DFT results

1. ZnCuS2 (space group P-4m2), under biaxial strain of +2% in the (110) plane: PBE a-axis length 3.719 Å, cell length c 5.551 Å, theoretical density 4.181 g cm⁻³, mean nearest-neighbour (NN) spacing 2.307 Å, minimum distance from Cu to its nearest neighbors 2.294 Å, distance from copper to the furthest atom in its first coordination sphere 2.294 Å
2. ordered Mg0.5Zn0.5O (space group Cm), under biaxial strain of +1% in the (100) plane: r2SCAN a-axis length 21.13 Å, length of lattice vector b 3.297 Å, cell length c 5.669 Å, theoretical density 4.244 g cm⁻³, mean nearest-neighbour (NN) spacing 1.973 Å, minimum distance from Zn to its nearest neighbors 1.971 Å
3. γ-In2S3 (space group P-3m1), -1% biaxial strain in the (0001) plane: PBE+D3(BJ) a-axis length 3.770 Å, cell length c 9.026 Å, theoretical density 4.871 g cm⁻³, mean nearest-neighbour (NN) spacing 2.572 Å, minimum distance from S to its nearest neighbors 2.511 Å, distance from sulfur to the furthest atom in its first coordination sphere 2.816 Å; vs lab value: unstrained In2S3 (P-3m1): a = 3.8, c = 9.04 Å; unstrained In2S3 (γ, layered, P-3m1): density 4.8 g/cm³ (stabilised with Sb)
4. MoReS3Se, sheet: PBE a-axis length 3.171 Å, length of lattice vector b 5.564 Å, mean nearest-neighbour (NN) spacing 2.418 Å, z_max − z_min of the atomic positions 3.436 Å, minimum distance from Re to its nearest neighbors 2.374 Å, distance from rhenium to the furthest atom in its first coordination sphere 2.519 Å
5. Al2InN3 (space group Cmc2_1), under uniaxial strain of +0.75% in the [001] direction: r2SCAN a-axis length 3.224 Å, length of lattice vector b 17.15 Å, cell length c 5.191 Å, theoretical density 4.879 g cm⁻³, mean nearest-neighbour (NN) spacing 1.929 Å, minimum distance from In to its nearest neighbors 2.118 Å
6. luzonite AlGa3As4 (space group P-43m): PBE a-axis length 5.759 Å, theoretical density 4.658 g cm⁻³, mean nearest-neighbour (NN) spacing 2.488 Å
7. HgTe (space group F-43m): PBEsol a-axis length 6.513 Å, theoretical density 7.889 g cm⁻³, mean nearest-neighbour (NN) spacing 2.820 Å; vs lab value: a = 6.434 Å (zincblende), density 8.12 g/cm³ (zincblende, calculated from unit cell)
8. CuI (space group P4/nmm), +2% uniaxial strain along [110]: PBE+D3(BJ) a-axis length 4.039 Å, cell length c 6.252 Å, theoretical density 6.206 g cm⁻³, mean nearest-neighbour (NN) spacing 2.660 Å, minimum distance from I to its nearest neighbors 2.660 Å, distance from iodine to the furthest atom in its first coordination sphere 2.660 Å; vs lab value: unstrained CuI (marshite, F-43m): density 5.63 g/cm³
9. SnHfO4 (space group P-3m1), under biaxial strain of +1% in the (0001) plane: PBE+D3(BJ) a-axis length 3.257 Å, cell length c 9.137 Å, theoretical density 7.146 g cm⁻³, mean nearest-neighbour (NN) spacing 2.118 Å, minimum distance from Sn to its nearest neighbors 2.128 Å, distance from tin to the furthest atom in its first coordination sphere 2.128 Å
10. α-GaAsO4 (space group P3121), -3% biaxial strain in the (11-20) plane: PBE a-axis length 5.035 Å, cell length c 11.31 Å, theoretical density 4.076 g cm⁻³, mean nearest-neighbour (NN) spacing 1.737 Å, minimum distance from As to its nearest neighbors 1.712 Å, distance from arsenic to the furthest atom in its first coordination sphere 1.718 Å; vs lab value: unstrained GaAsO4 (hexagonal, P3121): density 4.2 g/cm³ (calculated from X-ray cell); unstrained GaAsO4 (low quartz type, P3121): a = 5 Å
11. In4Se3S (space group R3m), at 4 GPa: PBE+D3(BJ) a-axis length 3.916 Å, cell length c 46.71 Å, theoretical density 5.849 g cm⁻³, mean nearest-neighbour (NN) spacing 2.592 Å, minimum distance from In to its nearest neighbors 2.525 Å, distance from indium to the furthest atom in its first coordination sphere 2.735 Å
12. beta-TaNO (space group P21/c): PBE a-axis length 5.008 Å, length of lattice vector b 5.066 Å, cell length c 5.226 Å, theoretical density 10.72 g cm⁻³, mean nearest-neighbour (NN) spacing 2.036 Å, conventional unit cell angle β 99.69 deg; vs lab value: a = 4.967, b = 5.035, c = 5.183 Å (baddeleyite (monoclinic), 300 K, powder XRD, on the paper's own axes)
13. ordered NiGe0.25Si0.75 (space group Pm): LDA a-axis length 5.090 Å, length of lattice vector b 3.365 Å, cell length c 5.523 Å, theoretical density 6.875 g cm⁻³, mean nearest-neighbour (NN) spacing 2.255 Å, conventional unit cell angle β 90.06 deg
14. AlMo3C2 (space group P6_3/mmc), under biaxial strain of -1.2% in the (0001) plane: r2SCAN a-axis length 3.012 Å, cell length c 18.71 Å, theoretical density 7.654 g cm⁻³, mean nearest-neighbour (NN) spacing 2.223 Å, minimum distance from Mo to its nearest neighbors 2.086 Å, distance from molybdenum to the furthest atom in its first coordination sphere 2.182 Å
15. Ni7PdCoFe3 (space group Pmm2): PBEsol a-axis length 3.527 Å, length of lattice vector b 3.567 Å, cell length c 10.49 Å, theoretical density 9.359 g cm⁻³, mean nearest-neighbour (NN) spacing 2.456 Å, minimum distance from Fe to its nearest neighbors 2.431 Å
16. Ni2Ag2O3 (space group P2_12_12_1): PBE+U a-axis length 6.217 Å, length of lattice vector b 6.593 Å, cell length c 9.585 Å